Computed values

With revPBE, we obtain for a two-dimensional crystal of WMoS2O2 an ionization energy of 5.38 eV.

Calculations on a two-dimensional crystal of SnGeS2 (space group Pmc21) (1 layer) with rVV10 (remark: doubtful) yield an ionization energy of 4.78 eV.

Calculations on a (110) slab of HfTiO4 (space group I41md) (7.1 Å film) with PBE yield an ionization energy of 7.63 eV.

Calculations on the (11-20) surface of CuPt-ordered In2PAs (space group R3m) (6.3 Å film) with PBE0@PBE yield an ionization energy of 5.72 eV.

With PBEsol, we obtain for a (11-20) slab of 2H-AlN (9.3 Å film) an ionization energy of 5.91 eV. Experimentally, AlN (P63mc) has an ionisation energy of 9.5 eV (air-exposed epitaxial film, unchanged after sputter and anneal, synchrotron ARUPS).

Calculations on a (010) slab of InGaAl2P4 (space group Cm) (6.0 Å film) with PBE yield an ionization energy of 5.50 eV.

Calculations on a (001) slab of beta-TaNO (5.2 Å film) with vdW-DF-C09 yield an ionization energy of 6.29 eV.

With r2SCAN, we obtain for a (110) slab of SiO2 (space group I-4) (6.3 Å film) an ionization energy of 8.48 eV. As measured, SiO2 (amorphous) has an ionisation energy of 9.4 eV.

With PBE0@PBE, we obtain for a two-dimensional crystal of Bi4SSe5 (remark: doubtful) an ionization energy of 6.60 eV.

Calculations on a (110) slab of zincblende GaAs (space group F-43m) (16.3 Å film) with PBE yield an ionization energy of 4.91 eV. As measured, the (110) surface of GaAs (F-43m) has an ionisation energy of 5.47 eV ((110) face).

Calculations on a (11-20) slab of InAlP2 (space group P3m1) (18.0 Å film) with LDA yield an ionization energy of 5.41 eV.

With BLYP, we obtain for a (001) slab of GeSi2 (space group C2/c) (6.5 Å film, hydrogen-capped) an ionization energy of 4.54 eV.

With revPBE, we obtain for a (111) slab of Cs2SnCl6 (space group Fm-3m) (5.8 Å film) an ionization energy of 6.69 eV.

Calculations on a two-dimensional crystal of α-As2Se3 (2 layers) with r2SCAN+rVV10 yield an ionization energy of 5.63 eV.

Calculations on a (010) slab of orthorhombic MgSiN2 (space group Pna21) (6.5 Å film) with rev-vdW-DF2 yield an ionization energy of 5.66 eV.

Calculations on a two-dimensional crystal of GeBiSbSe4 (space group R3m) (1 layer) with HSE06 (remark: doubtful) yield an ionization energy of 5.25 eV.

Calculations on the (110) surface of fluorite SrF2 (space group Fm-3m) (8.0 Å film) with PBE yield an ionization energy of 6.11 eV. Experiment gives SrF2 (Fm-3m) an ionisation energy of 10.96 eV (printed as work function, counted from valence band top).

With PBEsol, we obtain for the (010) surface of LiBO2 (space group P21/c) (8.7 Å film) an ionization energy of 6.41 eV.

Calculations on a (11-20) slab of GaP (space group R-3m) (3.9 Å film) with PBE yield an ionization energy of 5.02 eV. In the lab, GaP (F-43m) shows an ionisation energy of 6.01 eV.

Calculations on a two-dimensional crystal of InTe (space group P63/mmc) (3 layers) with r2SCAN+rVV10 yield an ionization energy of 5.17 eV.

With HSE06@PBE, we obtain for a sheet of SnGeSe2S2 an ionization energy of 6.44 eV.

Calculations on a (11-20) slab of CuPt-ordered InGaSb2 (11.2 Å film) with PBE yield an ionization energy of 4.49 eV.

Calculations on a (11-20) slab of TaGe2Sb (space group R3m) (3.7 Å film) with PBE yield an ionization energy of 4.79 eV.

Calculations on a two-dimensional crystal of HfPtS4 (space group P2/m) (2 layers) with PBE+D3(BJ) (remark: doubtful: the cells may differ in a second way, such as a distortion that only some of them made, so their differences needn't come from the stated change) yield an ionization energy of 6.11 eV.

Calculations on a sheet of MoPBr (space group R3m) (1 layer) with PBE (remark: doubtful) yield an ionization energy of 3.34 eV.

With HSE06, we obtain for a sheet of MoS2 an ionization energy of 6.41 eV.

Calculations on a (001) slab of anti-PbCl2-type Cs2Se (21.4 Å film) with r2SCAN yield an ionization energy of 2.89 eV.

With PBE0@PBE, we obtain for a (001) slab of m-ZrO2 (10.4 Å film) an ionization energy of 8.64 eV.

With PBEsol, we obtain for a (11-20) slab of AuGaPAs (space group R3m) (7.8 Å film) an ionization energy of 4.72 eV.

Calculations on the (010) surface of InBr (space group Cmcm) (12.1 Å film) with r2SCAN yield an ionization energy of 4.37 eV.

With LDA, we obtain for a sheet of Ga6TeSe2S3 (remark: doubtful) an ionization energy of 5.87 eV.

With r2SCAN, we obtain for a (100) slab of Sr2ZrTiO6 (space group I4/m) (5.6 Å film) an ionization energy of 5.65 eV.